First-principles data

MS-PBEl run on Sn4GeS4Se6 in P3m1, neutral Se-on-Sn antisite (site 2 of 4), 45-atom cell finished: theoretical widest band gap in the vicinity of the Fermi level = 0.327 eV, theoretical gap between the highest occupied and lowest unoccupied levels = 0.327 eV
r2SCAN+rVV10 run on Cs2TiSb2 in Ibam, neutral Sb vacancy, 30-atom cell finished: theoretical widest band gap in the vicinity of the Fermi level = 0.369 eV, theoretical gap between the highest occupied and lowest unoccupied levels = 0.369 eV
B3PW91 run on β-TeO3 finished: theoretical widest band gap in the vicinity of the Fermi level = 3.131 eV, theoretical gap between the highest occupied and lowest unoccupied levels = 3.131 eV [lab value: band gap = 3.25 eV (VF3-type rhombohedral (phase I, beta-TeO3), powder)]
HSE06+D3(BJ) run on S4O15I2 in P1, point defect Se_I (site 1 of 2), 25% Se (remark: doubtful) finished: theoretical widest band gap in the vicinity of the Fermi level = 2.098 eV
r2SCAN+rVV10 run on MnPd2O6 in P-31m, neutral point defect V_O, 27-atom cell finished: theoretical widest band gap in the vicinity of the Fermi level = 0.579 eV, theoretical gap between the highest occupied and lowest unoccupied levels = 0.579 eV
HSE12+SOC run on HfTiGe2O8 in Pmmm, point defect S_O (next to 1 Ge and 2 Ti), 3.12% S finished: theoretical widest band gap in the vicinity of the Fermi level = 2.525 eV, theoretical gap between the highest occupied and lowest unoccupied levels = 2.525 eV
HSE06 run on PbCd3S3Se in Cm, neutral point defect V_Pb (next to 2 S and 2 Se), 32-atom cell (remark: doubtful) finished: theoretical widest band gap in the vicinity of the Fermi level = 0.777 eV, net magnetic moment of the simulation cell (spin only) = 0.000 Bohr magnetons
r2SCANh run on Ba2LaRuO6 in R-3 (remark: not the ground state) finished: theoretical widest band gap in the vicinity of the Fermi level = 2.009 eV, theoretical gap between the highest occupied and lowest unoccupied levels = 2.009 eV, largest atomic spin magnetic moment = 1.874 Bohr magnetons [lab value: Ba2LaRuO6 (P-1): ordered moment = 1.96 μB (powder, for Ru, neutron diffraction)]
HISS run on CsCuSe in Cmcm finished: theoretical widest band gap in the vicinity of the Fermi level = 3.037 eV, theoretical gap between the highest occupied and lowest unoccupied levels = 3.037 eV
r2SCAN+rVV10 run on K3NiO2 in P42/mnm, neutral K vacancy (12-fold site), 24-atom cell finished: theoretical widest band gap in the vicinity of the Fermi level = 0.664 eV, theoretical gap between the highest occupied and lowest unoccupied levels = 0.000 eV
revM06 run on Cs2AgNbSe4 in Fddd finished: theoretical widest band gap in the vicinity of the Fermi level = 4.348 eV, theoretical gap between the highest occupied and lowest unoccupied levels = 4.348 eV
GW (G₀W₀@PBE) run on B-Ta2O5, neutral point defect O_i, 28-atom cell finished: theoretical widest band gap in the vicinity of the Fermi level = 4.210 eV, theoretical gap between the highest occupied and lowest unoccupied levels = 4.210 eV [lab value: undoped Ta2O5 (phase not stated): band gap = 4.0 eV]